potassium tetrabromopalladate(II) (space group P4/mmm, No. 123) (+1% uniaxial strain along [001]) was studied in LDA (remark: doubtful), where its hole conductivity effective mass (directional harmonic mean) equals 2.619 m0.
zinc-blende ZnO (-2.4% uniaxial strain along [110]) was studied in PBE, where its hole conductivity effective mass (directional harmonic mean) equals 0.336 m0, its ΔE vs. the undeformed cell equals 2.600 meV/atom and its σ (uniaxial, tension positive) equals -2.745 GPa. When unstrained ZnO (wurtzite, P63mc) is measured, the hole mass is 0.59 m_e.
Within PBE+D3, cubic cadmium telluride (at 1 GPa) is found to have a hole conductivity effective mass (directional harmonic mean) of 0.161 m0. In the lab, CdTe (F-43m) at ambient pressure shows a hole mass of 0.72 m_e.
Within PBE+D3, periclase (magnesium oxide) (-0.8% uniaxial strain along [001]) is found to have a hole conductivity effective mass (directional harmonic mean) of 0.872 m0.
Within GLLB-SC, antifluorite potassium selenide (on the lattice of K2S) (remark: doubtful) is found to have a hole conductivity effective mass (directional harmonic mean) of 3.246 m0.
cubic boron arsenide (space group F-43m, No. 216) (at 6 GPa) was studied in PBE+D3(BJ), where its hole conductivity effective mass (directional harmonic mean) equals 0.234 m0.
rock-salt barium sulfide (-1.5% biaxial strain in the (111) plane) was studied in revPBE, where its hole conductivity effective mass (directional harmonic mean) equals 0.606 m0, its ΔE vs. the undeformed cell equals 3.392 meV/atom and its average of the two in-plane principal stresses (tension taken as positive) equals -1.070 GPa.
ordered RbI0.25Cl0.75 (space group Pm-3m, No. 221) was studied in PBEsol, where its hole conductivity effective mass (directional harmonic mean) equals 1.177 m0, its Voigt–Reuss–Hill shear modulus equals 7.17 GPa, its Hill-averaged Young's modulus equals 18.42 GPa, its maximum zone-centre phonon frequency ω_max of the modelled cell equals 127.0 cm⁻¹, its formation energy referenced to the Fm-3m phases of RbCl and RbI equals 41.24 meV/atom and its isotropic Poisson ratio (VRH) equals 0.284.
Within LDA, CaMg2As2 (space group P-3m1) is found to have a hole conductivity effective mass (directional harmonic mean) of 0.229 m0.
Within LDA, zinc telluride (space group F-43m, No. 216) (at 1 GPa) is found to have a hole conductivity effective mass (directional harmonic mean) of 0.188 m0. In experiments on ZnTe (zincblende, F-43m) at ambient pressure, the hole mass is 0.65 m_e (300 K).
O4TaTl3 (space group I-43m, No. 217) was studied in r²SCAN, where its hole conductivity effective mass (directional harmonic mean) equals 1.481 m0.
BN (space group F-43m) was studied in GLLB-SC, where its hole conductivity effective mass (directional harmonic mean) equals 0.417 m0.
Within PBE, B4N3P (space group P-43m, No. 215) is found to have a hole conductivity effective mass (directional harmonic mean) of 0.424 m0, a Voigt–Reuss–Hill shear modulus of 261.2 GPa, a Hill-averaged Young's modulus of 596.6 GPa, a maximum zone-centre phonon frequency ω_max of the modelled cell of 1153 cm⁻¹, a formation energy referenced to the F-43m phases of BP and BN of 480.7 meV/atom and an isotropic Poisson ratio (VRH) of 0.142.
Within PBEsol, wurtzite cadmium selenide (-3% biaxial strain in the (0001) plane, other dimensions held) is found to have a hole conductivity effective mass (directional harmonic mean) of 0.162 m0, a ΔE vs. the undeformed cell of 20.37 meV/atom and an average of the two in-plane principal stresses (tension taken as positive) of -3.984 GPa. When unstrained CdSe (P63mc) is measured, the hole mass is 0.6 m_e.
Within r²SCAN, cadmium sulfide (space group P63mc, No. 186) (on the lattice of CdSe) is found to have a hole conductivity effective mass (directional harmonic mean) of 0.390 m0. In experiments on unstrained CdS (P63mc), the hole mass is 0.8 m_e (density-of-states).
Within AM05, AgScSe2 (space group P-3m1, No. 164) (+0.75% biaxial strain in the (0001) plane) is found to have a hole conductivity effective mass (directional harmonic mean) of 0.242 m0, a ΔE vs. the undeformed cell of 0.866 meV/atom and an average of the two in-plane principal stresses (tension taken as positive) of 0.855 GPa.
Within PBEsol+D3(BJ), AlB2N3 (space group I-4m2) (-0.5% biaxial strain in the (100) plane) (remark: doubtful) is found to have a hole conductivity effective mass (directional harmonic mean) of 0.812 m0.
Within revPBE, ordered Mg0.5Hg0.5S (space group P-4m2, No. 115) (-2% uniaxial strain along [001]) is found to have a hole conductivity effective mass (directional harmonic mean) of 0.394 m0.
Within PBE, AlGaInN3 (space group P3m1, No. 156) (remark: doubtful) is found to have a hole conductivity effective mass (directional harmonic mean) of 0.353 m0.
Within GFN1-xTB (tight binding), zinc-blende Si0.5Ge0.5 is found to have a hole conductivity effective mass (directional harmonic mean) of 0.209 m0.
potassium auride oxide (space group Pm-3m, No. 221) (-1.5% biaxial strain in the (001) plane) was studied in WC (remark: doubtful), where its hole conductivity effective mass (directional harmonic mean) equals 1.898 m0.
zinc-blende indium phosphide (space group F-43m, No. 216) (-1.5% uniaxial strain along [001]) was studied in PBE, where its hole conductivity effective mass (directional harmonic mean) equals 0.123 m0. Measurements on unstrained InP (sphalerite, F-43m) find a hole mass of 0.4 m_e.
cubic BaF2 (space group Fm-3m) was studied in PBEsol+D3(BJ) (remark: doubtful), where its hole conductivity effective mass (directional harmonic mean) equals 3.329 m0.
Within PW91, HfO4Sn (space group I41md, No. 109) is found to have a hole conductivity effective mass (directional harmonic mean) of 1.766 m0.
Within LDA, ordered Al0.5Ga0.5N (space group R-3m, No. 166) (on the lattice of ScGaN2) is found to have a hole conductivity effective mass (directional harmonic mean) of 0.775 m0.
Within PBE, rock-salt strontium sulfide (+3% shear strain between [001] and [110]) is found to have a hole conductivity effective mass (directional harmonic mean) of 0.575 m0, a ΔE vs. the undeformed cell of 2.117 meV/atom and a σ_shear of 0.805 GPa.
Within PBEsol, zinc-blende gallium phosphide (space group F-43m, No. 216) (+1.5% biaxial strain in the (001) plane) is found to have a hole conductivity effective mass (directional harmonic mean) of 0.194 m0, a Voigt–Reuss–Hill shear modulus of 51.81 GPa, a Hill-averaged Young's modulus of 127.4 GPa, a ΔE vs. the undeformed cell of 3.789 meV/atom and an average of the two in-plane principal stresses (tension taken as positive) of 2.011 GPa. Experimentally, unstrained GaP (F-43m) has a hole mass of 0.67 m_e (300 K), a shear modulus of 55.3 GPa (isotropic average of measured elastic constants) and a Young's modulus of 139 GPa (polycrystal, 298 K).
Within mBJ, zinc germanium nitride (space group R-3m, No. 166) (+2.4% biaxial strain in the (0001) plane, other dimensions held) is found to have a hole conductivity effective mass (directional harmonic mean) of 0.734 m0.
Within GLLB-SC, calcite-type ScBO3 (space group R-3c) (on the lattice of InBO3) (remark: doubtful) is found to have a hole conductivity effective mass (directional harmonic mean) of 3.246 m0.
famatinite-type In0.25Ga0.75P (on the lattice of InAl3P4) was studied in LDA, where its hole conductivity effective mass (directional harmonic mean) equals 0.199 m0.
c-boron phosphide (at 2 GPa) was studied in TPSS, where its hole conductivity effective mass (directional harmonic mean) equals 0.289 m0.
Within WC, β-silicon carbide (+2.4% uniaxial strain along [110], other dimensions held) is found to have a hole conductivity effective mass (directional harmonic mean) of 0.489 m0. In the lab, unstrained SiC (3C, F-43m) shows a hole mass of 0.45 m_e.